First-principles data

Compound & Space group & System & experiment & Functional & Remark & Result \\
\hline
ZrPt4S5Se5 & Cm & - & - & revTPSS & doubtful: it includes the strain energy of another functional's geometry & ΔH$_{f}$ -0.54 eV per atom \\
(100) orthorhombic ClO$_{4}$Tl surface & Pnma & slab thickness = 9.3 Å & - & r²SCAN+rVV10 & - & surface energy 0.27 J/m2 \\
Cu$_{3}$Ir$_{4}$Pd & C222 & - & - & DFT (r2SCAN) & - & mean atomic volume 13.4 Å³/atom \\
LiO$_{7}$P$_{2}$Ti & P2$_{1}$ & neutral oxygen vacancy (site 6 of 7), 44-atom simulation cell, with respect to the elemental phases & - & MS-PBEl & doubtful: it includes the strain energy of another functional's geometry & formation energy E$_{f}$ 4.03 eV \\
C$_{2}$NaO$_{2}$ & P2$_{1}$/c & substitutional calcium impurity at the sodium site, on 1 of 8 sublattice sites & - & r²SCAN+rVV10 & doubtful: it includes the strain energy of another functional's geometry & substitution energy -0.89 eV \\
LiYMo3O8 & P3m1 & - & - & vdW-DF3-opt2 & - & calculated largest energy gap near the Fermi level 1.313 eV; calculated occupied-unoccupied gap 1.313 eV \\
ZnPo & F-43m & - & volume 31.39 Å³/atom (diffraction) & hybrid DFT (HSE06) & - & mean atomic volume 32.1 Å³/atom \\
YbCuSb2 & - & (100) film, about 13 Å thick & - & hybrid DFT (HSE06) & - & WF 4.19 eV \\
FeZn2 & I41/amd & - & - & hybrid DFT (HSE06) & doubtful: it includes the strain energy of another functional's geometry & ΔH$_{f}$ 0.04 eV per atom \\
InN$_{2}$STi$_{4}$ & P$\bar{6}$m2 & substitutional thallium impurity at the indium site, on 1 of 4 sublattice sites & - & DFT-PBEsol & - & substitution energy 0.41 eV \\
AgBrCl & - & neutral Br-on-Cl antisite in a sheet, 36-atom cell & - & DFT-PBEsol & - & density of states N(E) averaged over approximately E$_{F}$ ± 0.4 eV 0.744 states/eV per atom \\
H$_{4}$Na$_{2}$NiO$_{10}$Se$_{2}$ & P$\bar{1}$ & substitutional chlorine impurity at the oxygen site (site 4 of 5), on 1 of 20 sublattice sites & - & DFT (LDA) & doubtful: it includes the strain energy of another functional's geometry & substitution energy 1.52 eV \\
PtRhVW & Pmmm & substitutional rhenium impurity at the tungsten site, on 1 of 8 sublattice sites & - & DFT (r2SCAN) & - & density of states N(E) averaged over approximately E$_{F}$ ± 0.4 eV 0.591 states/eV per atom \\
Cr$_{3}$MoV$_{4}$ & Pmmm & substitutional manganese impurity at the chromium site (14-fold site), on 1 of 12 sublattice sites & - & DFT (r2SCAN) & - & substitution energy -0.42 eV \\
InNbO4 & P2/c & (001) surface, 5.1 Å film & - & DFT-PBEsol & - & surface energy 1.15 J/m2 \\
CdI2-type HfTe$_{2}$ & - & - & - & r²SCAN+rVV10 & - & density of states N(E) averaged over approximately E$_{F}$ ± 0.4 eV 0.198 states/eV per atom \\
alpha-cristobalite GeO2 & P41212 & (100) surface, 7.5 Å film & bulk GeO2 (amorphous): optical gap 5.63 eV & hybrid DFT (HSE06) & - & calculated band gap 4.98 eV \\
AsMnOSc & P4/nmm & neutral scandium interstitial, 32 atoms per supercell & - & DFT (r2SCAN) & - & maximum displacement of a host atom from its unrelaxed position 1.425 Å \\
F$_{6}$NaRhSr & P312 & neutral fluorine vacancy, 27 atoms per supercell & - & PBEsol+DMFT & - & largest screened d-shell local moment in the paramagnetic phase 0.933 μ_B; largest instantaneous d-shell magnetic moment 1.096 μ_B \\
Sr2Sn & Pnma & (001) surface, 20.0 Å film & - & DFT-PBEsol & - & surface energy 0.58 J/m2 \\
Ba$_{2}$HIO & - & (100) thin film, around 12 Å in thickness, indices relative to the ordered structure's axes, outermost Ba exchanged for Sr & - & sX-LDA & - & EA 1.67 eV \\
R-phase BiFeO$_{3}$ & - & substitutional scandium impurity at the iron site, on 1 of 8 sublattice sites & - & revTPSS & doubtful: it includes the strain energy of another functional's geometry & substitution energy -5.30 eV \\
As$_{3}$P$_{2}$SbY$_{6}$ & C2/m & - & - & PET-OMat-S (machine-learned potential) & - & Debye temperature from elastic constants 337.5 K \\
Al$_{2}$Te$_{5}$ & I4/m & - & - & DFT-PBEsol & - & ΔH$_{f}$ -0.29 eV per atom \\